1. CsRbCdZrO4 in #82: DFT-LDA mean atomic volume 20.2 Å3/atom
2. Pb6S3SeTe2 in C2/m: GGA-PBEsol mean atomic volume 28.6 Å3/atom
3. BiSb3STe5 in #6, -1.2% uniaxial strain along [001]: rVV10 mean atomic volume 33.0 Å3/atom
4. rubidium cesium zinc oxide (RbCsZnO2) in #107: HSE06 hybrid DFT mean atomic volume 25.6 Å3/atom
5. Ga2AlN2As in #156, at 4 GPa: r²SCAN+SOC mean atomic volume 13.9 Å3/atom
6. gadolinium scandium sulfide (Gd3ScS) in #221: GGA-PBEsol mean atomic volume 28.7 Å3/atom
7. magnesium nickel nitride (Mg2NiN2) in #12: r²SCAN+rVV10 mean atomic volume 11.8 Å3/atom
8. calcium beryllium nitride (CaBe2N2) in #140: GGA-PBEsol mean atomic volume 10.3 Å3/atom [expt.: volume = 10.64 Å³/atom (diffraction)]
9. barium lead selenide (BaPbSe3) in #12: r2SCAN meta-GGA mean atomic volume 34.8 Å3/atom
10. β-Ga2O3 in C2/m, -0.8% uniaxial strain along [100]: GFN1-xTB (tight binding) mean atomic volume 11.2 Å3/atom [expt.: unstrained Ga2O3 (C2/m): volume = 10.44 Å³/atom (273 K, diffraction)]
11. zirconium nickel silicide (ZrNi2Si2) in #139, +0.75% uniaxial strain along [001]: r2SCAN meta-GGA mean atomic volume 13.6 Å3/atom [expt.: unstrained ZrNi2Si2 (I4/mmm): volume = 13.61 Å³/atom (diffraction)]
12. RbKPdBrCl3 in #6: r2SCAN meta-GGA mean atomic volume 32.0 Å3/atom
13. Al5P3As2 in R3m: r²SCAN50 mean atomic volume 20.9 Å3/atom
14. yttrium palladium zinc silicide (YPdZnSi2) in #119: r²SCAN+SOC mean atomic volume 16.8 Å3/atom
15. NbTaSi2C4 in #156, -1.6% uniaxial strain along [11-20]: GGA-PBEsol mean atomic volume 12.1 Å3/atom
16. Ge4SnSSe4 in R3m, +0.75% uniaxial strain along [1-100]: HSE06 hybrid DFT mean atomic volume 23.8 Å3/atom